Calculated properties

formula & space group & case & functional & result & expt. \\
\hline
Li4Ge2Se5S & P1 & - & GGA-PBE & calculated electronic band gap 1.64 eV & - \\
Mo2S3Te & P3m1 & neutral Mo vacancy (next to 3 S and 3 Te), 24-atom cell & LDA & maximum local spin moment 0.000 μB & - \\
Te₂MoO₉ & P3̄m1 & - & HSEsol & calculated electronic band gap 1.54 eV & - \\
(001) titanium mononitride surface & - & t_film = 4.2 Å & GGA-PBE & ⟨d_NN⟩ 2.064 Å; separation of the film's two opposite outermost atomic planes 2.205 Å; min. internuclear distance 2.064 Å & - \\
GaAl₂B₂N₅ & R3m & Cd on the Ga site, substituted fraction x = 1/4 & RPBE & calculated largest gap near E_F 2.169 eV; calculated electronic gap between occupied and empty levels 0.000 eV & - \\
MgZnO2 & P3m1 & neutral Zn vacancy, 36-atom cell, from the pure elements & MACE-MPA-0 (machine-learned potential) & defect formation energy 4.13 eV & - \\
Fe₃Co₃NiPd₂ & P31m & - & GGA-PBEsol & mean density of states in a window of roughly ±0.4 eV centred on E_F 1.190 states/eV per atom; DOS spin polarization near E_F -56.75 %; maximum local spin moment 2.615 μB; enthalpy of mixing ΔH_mix from the P3m1 end members FeCoPd and FeCoNi 10.17 meV per atom & - \\
anti-CdI2-type Ti2O & P-3m1 & (10-10) surface, 15.3 Å film & GGA-PBEsol & work function Φ 3.70 eV & - \\
ordered Ba₀.₇₅Ca₀.₂₅TiO₃ & Im3̄m & - & SevenNet-0 (machine-learned potential) & V/N 12.8 Å^3/atom & - \\
(112̄0) calcium carbodiimide surface & R3̄m & t_film = 3.7 Å & GGA-PBE & calculated electronic band gap 3.47 eV & - \\
AlSb & F-43m & (110) surface, 13.2 Å film & GGA-PBE & E_vac − E_VBM 4.82 eV & ionisation energy = 5.22 eV ((110) face) \\
gallium(III) antimonide & - & Al on the Ga site, substituted fraction x = 1/27 & GGA-PBE & a-axis length 6.219 Å; mean distance between the dopant and its 4 nearest neighbours 2.696 Å; relative change in volume per atom 0.028 % & - \\
LiGaSiO₄ & C2/m & neutral Li vacancy defect, 28-site supercell & GGA-PBEsol & total magnetization of the cell 0.901 μB; maximum local spin moment 0.122 μB & - \\
TiHfCN & R3m & - & WC & mean density of states in a window of roughly ±0.4 eV centred on E_F 0.296 states/eV per atom & - \\
Bi₂AsSb₃Se₄Te₅ & - & 2D sheet & LDA & ⟨d_NN⟩ 2.870 Å; vertical height h between the lowest and highest atoms 7.087 Å; a-axis length 4.090 Å; b lattice parameter 21.33 Å; mean interatomic distance between bismuth and its 6 nearest neighbouring atoms 3.004 Å; mean interatomic distance between arsenic and its 6 nearest neighbouring atoms 2.828 Å & - \\
GeSi2C2Sn & I-4m2 & (100) surface, 3.5 Å film & r²SCAN & surface formation energy 0.91 J/m2 & - \\